DFT results

- C46H44N6S2 in P-1: r2SCAN+D3(BJ) (remark: doubtful) ε(0) 5.9
- La6UO12 in R-3: PBEsol ε(0) 17.6
- delafossite CuInO2 in R-3m, rhombohedral, -0.5% uniaxial strain parallel to [1-100]: PBEsol (remark: doubtful) ε(0) 8.7
- CaSO4 in I4_1/a, tetragonal: PBEsol ε(0) 10.8; vs measured: CaSO4 (anhydrite, Cmcm): static permittivity = 6.5
- BeCd2SSe2 in Cm, monoclinic: PBEsol (remark: doubtful) ε(0) 10.2
- Bi3O4Br in P4/mmm, tetragonal: PBEsol ε(0) 34.1
- Li6UO6 in R-3m, +1% biaxial strain in the (0001) plane: r2SCAN+D4 ε(0) 6.7
- KSbF6 in Fm-3m, cubic, +1.5% uniaxial strain parallel to [001]: PBEsol ε(0) 3.2
- Rb2Pt3S4 in Fmmm, orthorhombic, under biaxial strain of -3% in the (001) plane: PBEsol ε(0) 9.8
- HfSn3O8 in Cmmm, orthorhombic, under biaxial strain of -0.75% in the (100) plane: PBEsol ε(0) 14.2
- HfOS in P2_13, cubic, -1.5% uniaxial strain parallel to [001]: r2SCAN ε(0) 15.3
- Ba2Si3O8 in P2_1, monoclinic, +1.5% biaxial strain parallel to (001), zero out-of-plane strain: r2SCAN ε(0) 9.4; vs measured: unstrained Ba2Si3O8 (P21/c): static permittivity = 8.2 (polycrystal, 98.6% dense, Hakki-Coleman resonator)
- Ag3NbSeTe3 in R3m: PBEsol ε(0) 8.1
- UCdO4 in R-3m: PBEsol+D3(BJ) ε(0) 22.6
- ordered AlP0.5As0.5 in R-3m, rhombohedral: PBEsol (remark: doubtful) ε(0) 14.5
- Li2UF8 in I4/mmm: PBEsol ε(0) 54.2